Calculations on trigonal CaMg₂Bi₂ (No. 164) with PBEsol yield a hole effective mass (harmonic mean over directions) of 0.092 mₑ, a Hill-averaged shear modulus G_H of 24.00 GPa, a polycrystalline Young's modulus (Hill) of 59.56 GPa, an elastic modulus C11 of 72.73 GPa and an elastic modulus C12 of 26.34 GPa. Measurements on it find a hole mass of 0.46 m_e (single crystal, density-of-states mass from room-temperature Seebeck and Hall data).
With PBEsol, we obtain for monoclinic SnSi₂O₆ (No. 5) (remark: doubtful) a hole effective mass (harmonic mean over directions) of 3.030 mₑ.
Calculations on monoclinic MgCd₂ZnS₄ (No. 8) (cell parameters taken from MgCd₂ZnSe₄) with r2SCAN yield a hole effective mass (harmonic mean over directions) of 0.460 mₑ.
With PBEsol, we obtain for Pb3HfSn2O9 (P4/mmm) a hole effective mass (harmonic mean over directions) of 1.654 mₑ.
With r2SCAN+D3(BJ), we obtain for In6TeSe2S3 (Cm) (-2.4% uniaxial strain along [100]) a hole effective mass (harmonic mean over directions) of 0.257 mₑ.
Calculations on orthorhombic lead sulfate (No. 31) (cell parameters taken from CdSO₄) with PBEsol yield a hole effective mass (harmonic mean over directions) of 0.645 mₑ.
Calculations on tetragonal CdZnTe₂ (No. 115) (ε_[001] = -1.6%, uniaxial) with PBEsol yield a hole effective mass (harmonic mean over directions) of 0.168 mₑ, an E_strain of 0.808 meV per atom and a uniaxial stress (tension positive) of -0.506 GPa.
With PBE, we obtain for tetragonal tungsten triselenide (No. 113) a hole effective mass (harmonic mean over directions) of 1.444 mₑ.
With PBE, we obtain for trigonal Zn₃STe₂ (No. 156) a hole effective mass (harmonic mean over directions) of 0.176 mₑ, a Hill-averaged shear modulus G_H of 23.64 GPa, a polycrystalline Young's modulus (Hill) of 61.09 GPa, an elastic modulus C11 of 83.47 GPa and an elastic modulus C12 of 32.67 GPa.
With PBE, we obtain for trigonal YGaAlN₃ (No. 156) a hole effective mass (harmonic mean over directions) of 0.557 mₑ.
With r2SCAN, we obtain for InAlS3 (P63/mmc) a hole effective mass (harmonic mean over directions) of 0.901 mₑ.
With LDA, we obtain for rhombohedral Bi₂PbSnO₆ (No. 148) (remark: doubtful) a hole effective mass (harmonic mean over directions) of 1.108 mₑ.
Calculations on cassiterite (tin dioxide) with LDA yield a hole effective mass (harmonic mean over directions) of 1.375 mₑ.
With PBEsol, we obtain for Sr2ZrSnO6 (P4/m) (+2% biaxial strain in the (001) plane) a hole effective mass (harmonic mean over directions) of 1.178 mₑ, an E_strain of 9.234 meV per atom and a ⟨σ_∥⟩ (tension positive) of 5.498 GPa.
With PBE+D3(BJ), we obtain for orthorhombic Sb₂GeO₅ (No. 44) (remark: doubtful: the gap is so narrow that the bands may be inverted) a hole effective mass (harmonic mean over directions) of 1.278 mₑ.
With r2SCAN+D4, we obtain for monoclinic In₃AlN₄ (No. 6) (under biaxial strain of -0.75% in the (100) plane) a hole effective mass (harmonic mean over directions) of 0.278 mₑ.